With SevenNet-0 (machine-learned potential), we obtain for Al2 Cd1 Se2 Te2 [C2] (+3% (001) biaxial strain, out-of-plane dimension fixed) an E_strain of 10.30 meV per atom and an avg. in-plane stress (+ = tension) of 1.694 GPa.
With DFT-HSE06, we obtain for CsPbClBr2 [P4/mmm] (at 1.5 GPa) a calculated band-gap energy of 2.30 eV. Experiment gives CsPbClBr2 (alloy, Pnma) at ambient pressure a band gap of 2.59 eV.
With rigid-ion Morse (force field), we obtain for Ba1 Ca1 O6 Zr2 [Pmm2] a lowest ω_opt(Γ) (< 0 if imaginary) of 88.08 cm^-1.
Calculations on hafnium metal (Hf) [Fm3̄m] with PET-OMat-S (machine-learned potential) yield a longitudinal wave speed cL in a polycrystal of 3.264 km/s, an aggregate shear-wave velocity VS of 1.723 km/s and an elastic-constant Debye temperature TD of 203.4 K. Experiment gives Hf (P63/mmc) a Debye temperature of 252 K (compiled low-temperature limit). Experiment gives Hf (hcp, P63/mmc) a longitudinal speed of sound of 3671 m/s, or 3.671 km/s (293 K) and a transverse speed of sound of 2000 m/s.
With PBE+D3(BJ), we obtain for Mo3 S8 Zr1 [Pmm2] a maximum first-shell bond length around zirconium of 2.555 Å.
Calculations on Al1 Na1 Si1 [P4/nmm] (uniaxially strained by +0.75% along [001]) with DFT-PBEsol yield an electronic density of states near the Fermi level (within about 0.2 eV) of 0.143 states/eV per atom.
With PBE+U, we obtain for Cu3 F12 Li1 Mn2 [Cmmm] a mean atomic volume of 12.0 Å³/atom.
Calculations on PtPdGeSi [Pmc21] with MACE-MPA-0 (machine-learned potential) yield a mean atomic volume of 15.8 Å³/atom.
Calculations on Al3 Ga1 O8 Zn2 [Cm] (biaxially strained by +0.75% in the (001) plane) with DFT-PBE yield a mean atomic volume of 10.5 Å³/atom.
Calculations on a sheet of GeSb2S4 with DFT-PBE yield an avg. NN distance rNN of 2.660 Å, an out-of-plane distance between the outermost atoms of 10.14 Å, a unit-cell parameter a of 3.865 Å and an average distance from the S site to its first coordination shell of 2.815 Å.
Calculations on Hf1 O6 Sn2 Ti1 [P4/mmm] with DFT-PBEsol yield a unit-cell parameter a of 4.017 Å, a length of lattice vector c of 7.946 Å, a ρ of 7.251 g/cm³ and an avg. NN distance rNN of 2.123 Å.
Calculations on HfTi4V2N7 [R3m] (-2.25% biaxial strain in the (0001) plane) with PET-OMat-S (machine-learned potential) yield an E_strain of 13.91 meV per atom and an avg. in-plane stress (+ = tension) of -10.32 GPa.
With DFT-r2SCAN, we obtain for Ce1 Pb2 S6 W1 [P4/mmm] (remark: doubtful) an electronic density of states near the Fermi level (within about 0.2 eV) of 0.643 states/eV per atom and a largest local magnetic moment (spin contribution) of 0.187 μB.
Calculations on zinc blende boron monophosphide with GW (G0W0 from PBE) yield a calculated band-gap energy of 2.00 eV. Measurements on it find a band gap of 2.0 eV (298 K).
Calculations on Al1 As2 B3 N6 [P3m1] with MACE-MPA-0 (machine-learned potential) (remark: doubtful: it includes the strain energy of another functional's geometry) yield a formation energy per atom of -0.17 eV per atom.
Calculations on Cu2 Ga1 In1 Se4 [I4̄] with HSEsol yield a calculated band-gap energy of 0.97 eV.